Computed values

DFT-PBEsol gives cubic perovskite BaRuO3 in Pm-3m a unit cell dimension a of 3.975 angstrom. Experimentally, it has a = 4.006 Å (powder X-ray diffraction). DFT-PBEsol predicts that GeTiO4 in Pmmm has a unit cell dimension a of 2.901 angstrom, a unit-cell parameter b of 6.401 angstrom, a c of 6.407 angstrom, a crystal density of 5.150 g/cc, an avg. NN distance rNN of 1.911 angstrom and a mean Ge–neighbor distance (6 nearest neighbors) of 1.915 angstrom. DFT-PBEsol gives FeMn in P4/mmm (remark: doubtful) a unit cell dimension a of 2.434 angstrom, a c of 3.444 angstrom, a crystal density of 9.017 g/cc, an avg. NN distance rNN of 2.434 angstrom and a minimum interatomic distance of 2.434 angstrom. DFT-PBE predicts that the S_As defect (site 1 of 2) in In4As3P in P-42m (16.7% S doping, +1.6% biaxial strain in the (001) plane) has a unit cell dimension a of 6.231 angstrom, a c of 6.008 angstrom, an average bond length at the dopant site (4 nearest neighbors) of 2.713 angstrom and a change in average atomic volume of 0.280 %. DFT-r2SCAN predicts that Sn2S3Se in R-3m has a unit cell dimension a of 7.525 angstrom and a c of 18.03 angstrom. DFT-PBEsol gives the In_Zn defect in Li2ZnGe in F-43m (on 1 of 8 sublattice sites) a unit cell dimension a of 6.179 angstrom, an average bond length at the dopant site (8 nearest neighbors) of 2.795 angstrom and a change in average atomic volume of 4.137 %. DFT-PBE gives NiCO3 in R-3c a unit cell dimension a of 4.637 angstrom and a c of 14.87 angstrom. As measured, it has a = 4.602, c = 14.729 Å (calcite structure, powder, 300 K, energy-dispersive XRD). DFT-r2SCAN predicts that the Zr_Ti defect in TiMoSi2 in Pmn2_1 (25% Zr doping) has a unit cell dimension a of 3.965 angstrom, a unit-cell parameter b of 6.126 angstrom, a c of 4.880 angstrom, an average bond length at the dopant site (7 nearest neighbors) of 2.713 angstrom and a change in average atomic volume of 2.714 %. DFT-PBEsol gives the Te_Sb defect in Ga4Sb3P in P-43m (8.33% Te doping) a unit cell dimension a of 5.963 angstrom, an average bond length at the dopant site (4 nearest neighbors) of 2.723 angstrom and a change in average atomic volume of 1.038 %. DFT-PBEsol gives MnCoSi in Pnma a unit cell dimension a of 5.611 angstrom, a unit-cell parameter b of 3.603 angstrom, a c of 6.783 angstrom, a crystal density of 6.876 g/cc, an avg. NN distance rNN of 2.310 angstrom and a minimum interatomic distance of 2.231 angstrom. In experiments on it, a = 5.869, b = 3.687, c = 6.854 Å (orthorhombic Pnma, 300 K, neutron powder diffraction, on the paper's own axes). PBE+D3(BJ) gives In2SeS in P1 a unit cell dimension a of 3.961 angstrom, a unit-cell parameter b of 8.508 angstrom and a c of 13.71 angstrom. DFT-PBE predicts that Al3GaO6 in R3 has a unit cell dimension a of 4.872 angstrom, a c of 13.24 angstrom, a crystal density of 4.513 g/cc, an avg. NN distance rNN of 1.887 angstrom and a mean Al–neighbor distance (6 nearest neighbors) of 1.936 angstrom. DFT-PBE gives the Ge_In defect in TlInP2 in Cm (in-plane biaxial strain of -2%, (11-20) orientation (pseudocubic {110}), 1-in-9 substitution) a unit cell dimension a of 7.245 angstrom, a unit-cell parameter b of 4.323 angstrom, a c of 7.243 angstrom, an average bond length at the dopant site (4 nearest neighbors) of 2.428 angstrom and a change in average atomic volume of -0.163 %. PBE+D3(BJ) predicts that the N_Se defect (next to 3 W) in WMoSe4 in P-6m2 (on 1 of 16 sublattice sites) has a unit cell dimension a of 3.260 angstrom, a c of 12.75 angstrom, an average bond length at the dopant site (3 nearest neighbors) of 2.004 angstrom and a change in average atomic volume of -1.321 %. DFT-PBEsol gives AlBSb2 in P-4m2 a unit cell dimension a of 3.982 angstrom, a c of 5.885 angstrom, a crystal density of 5.005 g/cc, an avg. NN distance rNN of 2.417 angstrom and a mean Sb–neighbor distance (4 nearest neighbors) of 2.482 angstrom. DFT (LDA) gives Mg substituting for Al (site 2 of 2) in In2Al2PAs3 in R3m (1 in 8) a unit cell dimension a of 4.086 angstrom, a c of 40.27 angstrom, an average bond length at the dopant site (4 nearest neighbors) of 2.530 angstrom and a change in average atomic volume of 0.715 %. rev-vdW-DF2 predicts that TaWS4 in P-6m2 has a unit cell dimension a of 3.244 angstrom and a c of 12.28 angstrom. DFT-PBEsol predicts that MgCd2ZnS4 in P3m1 has a unit cell dimension a of 4.002 angstrom, a c of 13.14 angstrom, a crystal density of 4.032 g/cc, an avg. NN distance rNN of 2.421 angstrom and a mean Cd–neighbor distance (4 nearest neighbors) of 2.503 angstrom. DFT-PBE predicts that high quartz (silicon dioxide) has a unit cell dimension a of 5.107 angstrom, a c of 5.588 angstrom, a crystal density of 2.371 g/cc, an avg. NN distance rNN of 1.623 angstrom and a mean Si–neighbor distance (4 nearest neighbors) of 1.623 angstrom. Experiment gives it a = 4.99, c = 5.45 Å (β-quartz, high-temperature form) and a density of 2.53 g/cm³ (β-quartz, high-temperature phase). PBE+D3(BJ) predicts that Ti substituting for Sn in HfSnPtSe6 in P3m1 (1 in 4) has a unit cell dimension a of 3.759 angstrom, a c of 16.85 angstrom, an average bond length at the dopant site (6 nearest neighbors) of 2.581 angstrom and a change in average atomic volume of -1.514 %. DFT-PBE gives a 2D form of titanium tribromide a unit cell dimension a of 6.490 angstrom. DFT-PBEsol gives CdHg3Te4 in Pmm2 a unit cell dimension a of 4.603 angstrom, a unit-cell parameter b of 18.41 angstrom and a c of 6.498 angstrom. DFT-r2SCAN predicts that the Ni_Si defect (site 4 of 4) in ZrTiSi4 in Amm2 (on 1 of 20 sublattice sites) has a unit cell dimension a of 3.618 angstrom, a unit-cell parameter b of 3.600 angstrom, a c of 14.13 angstrom, an average bond length at the dopant site (10 nearest neighbors) of 2.636 angstrom and a change in average atomic volume of -0.942 %. DFT-PBE predicts that MgEu in Pm-3m has a unit cell dimension a of 4.000 angstrom, a crystal density of 4.574 g/cc, an avg. NN distance rNN of 3.464 angstrom and a minimum interatomic distance of 3.464 angstrom.